Computed values

PET-MAD-S 1.6+D3(BJ) (machine-learned potential) gives NaCl-type GaN (uniaxially strained by +1.6% along [111], zero transverse strain) an energy relative to the unstrained cell of 3.941 meV/atom and a uniaxial stress, positive in tension of 8.519 GPa.
PBE+D3(BJ) gives dolomite-type Mg0.5Cd0.5CO3 (R-3, rhombohedral) (+5.4% shear, axes [1-100] and [0001]) (remark: doubtful) a hole mass (harmonic mean over directions) of 2.844 m_e.
r2SCAN predicts that rhombohedral ordered Sn0.5Ge0.5 (R-3m, rhombohedral) (+2% (0001) biaxial strain) has a density of states within about 0.2 eV of the Fermi level of 0.149 states/eV per atom, an energy relative to the unstrained cell of 6.705 meV/atom and a mean in-plane stress, positive in tension of 1.923 GPa.
MACE-MPA-0 (machine-learned potential) predicts that trigonal Au2ZnSnO4 (P-3m1, trigonal) has a volume of 14.6 Å³/atom.
PBEsol predicts that rhombohedral In7P6As (R3m, rhombohedral) ((0001) biaxial strain, ε∥ = +1.6%, ε⊥ = 0) has a mean distance to the nearest neighbour of 2.569 Å, a shortest distance from P to its first shell of neighbours of 2.560 Å and a longest distance from P to its first shell of neighbours of 2.585 Å.
PET-OMat-S+D3(BJ) (machine-learned potential) predicts that trigonal Se ((10-10) biaxial strain, ε∥ = +1.6%, ε⊥ = 0) (remark: without LO-TO splitting) has a top optical phonon of 205 cm-1. In the lab, unstrained Se (trigonal, P3121) shows a highest zone-centre phonon of 237 cm⁻¹ (A1 Raman).
LDA predicts that trigonal ordered In0.25Ga0.75Se0.625S0.375 (P3m1, trigonal) (+1.6% [11-20] uniaxial strain) has a computed smallest direct gap of 0.441 eV.
MACE-MPA-0 (machine-learned potential) predicts that orthorhombic ordered Hf0.5Ti1.5VN3 (Pmm2, orthorhombic) has a volume of 9.7 Å³/atom.
PBEsol predicts that beta-NaFeO2-type MgSiN2 (-1% (010) biaxial strain) has a static permittivity of 8.8. As measured, unstrained MgSiN2 (Pna21) has a static permittivity of 10 (powder).
PBE+D3(BJ) predicts that HfTi4Se10 (P-3m1) (+1.5% uniaxial strain along [1-100]) has a lattice constant a of 3.571 Å, a lattice constant c of 29.33 Å, a density of 6.000 g/cm³, a mean distance to the nearest neighbour of 2.568 Å, a shortest distance from Se to its first shell of neighbours of 2.550 Å and a longest distance from Se to its first shell of neighbours of 2.643 Å.
PBEsol gives orthorhombic ordered Hf0.25Zr0.5Ti0.25O2 (C222, orthorhombic) (+4.5% shear, axes [010] and [100]) an energy relative to the unstrained cell of 2.141 meV/atom and a shear stress of 1.170 GPa.
r2SCAN gives Ni2ZnSi (Fm-3m) (on the lattice of Ni2ZnGe) an elastic constant C44 of 66.63 GPa, a largest spin moment on one atom of 0.000 μB, a Poisson's ratio (Hill average) of 0.377, a longitudinal speed of sound in a polycrystal of 5.216 km/s, a transverse speed of sound in a polycrystal of 2.320 km/s and an elastic Debye temperature of 342.4 K.
PBE predicts that orthorhombic SmFe2Al3 (Pbcm, orthorhombic) has an energy of formation of -0.17 eV/atom.
PBEsol gives Hg2SSe (R3m) a lowest optical phonon at the zone centre (negative if imaginary) of 22.30 cm⁻¹.
HSE06@PBE predicts that CaF2 (Fm-3m) (+2.4% biaxial strain in the (001) plane) has a computed band gap of 9.16 eV. In the lab, unstrained CaF2 (Fm-3m) shows a band gap of 12.0 eV (298 K).
r2SCAN gives tetragonal ordered Hf0.5Zr0.5O2 (P-4m2, tetragonal) a mean electron mass of 0.92 m_e.